compound & symmetry & functional & volume per atom [Å^3/atom] & expt. \\
\hline
YCuSe$_{2}$ & P1 & r²SCAN & 24.1 & - \\
KMgPdCl$_{6}$ & C2 & r2SCAN+rVV10 & 26.4 & - \\
Pt$_{2}$B & P6$_{3}$/mmc & r²SCAN & 12.8 & - \\
LiUCl$_{6}$ & C2 & r2SCAN+rVV10 & 26.1 & - \\
Y3SbO3 & C2/m & r²SCAN & 18.5 & - \\
La2Rh4SnP3 & P-4m2 & r²SCAN & 18.0 & - \\
Ta$_{2}$Zn$_{3}$Al & P6$_{3}$/mmc & r²SCAN & 14.7 & - \\
Ba$_{4}$OSe$_{3}$ & Pmm2 & r2SCAN+rVV10 & 32.9 & - \\
CoTh$_{4}$Se$_{2}$S & P2/m & r2SCAN+rVV10 & 25.1 & - \\
Sc$_{7}$Rh$_{2}$Te$_{2}$ & Imm2 & r²SCAN & 22.0 & - \\
CsGeBrF$_{2}$ & P2$_{1}$/m & r2SCAN+rVV10 & 27.1 & - \\
CeIr2B2 & Fddd & r²SCAN & 15.1 & volume = 15.02 Å³/atom (diffraction) \\
LuIrSi & Pnma & r²SCAN & 17.0 & volume = 16.97 Å³/atom (diffraction) \\
C$_{6}$H$_{6}$N$_{2}$O$_{4}$ & Pc & r2SCAN+rVV10 & 8.8 & volume = 9.41 Å³/atom (298 K, diffraction) \\
CaRhGa$_{2}$ & Cmcm & r²SCAN & 19.0 & - \\
Th8Al4H11 & P-42m & r²SCAN & 16.3 & volume = 16.30 Å³/atom (diffraction) \\
UCu$_{2}$Na$_{2}$Te$_{4}$ & C2/m & r2SCAN+rVV10 & 26.9 & - \\
hexagonal YMnO$_{3}$ & P6$_{3}$cm & r2SCAN+U & 12.4 & volume = 12.37 Å³/atom (180 K, diffraction) \\
HfPdSi & P2$_{1}$/m & r²SCAN & 16.0 & HfPdSi (Pnma): volume = 16.05 Å³/atom (diffraction) \\
CsMnI$_{2}$Cl & P4/mmm & r2SCAN+U+rVV10 & 34.7 & - \\
La$_{2}$Au$_{3}$GaGe$_{4}$ & P-4m2 & r²SCAN & 21.1 & - \\
CsCaIrCl$_{6}$ & P312 & r2SCAN+rVV10 & 32.0 & - \\
Tl2ZrTe3 & P21/m & r2SCAN+rVV10 & 33.0 & - \\
AgAuIn$_{2}$S$_{4}$ & I-42m & r2SCAN+rVV10 & 24.0 & - \\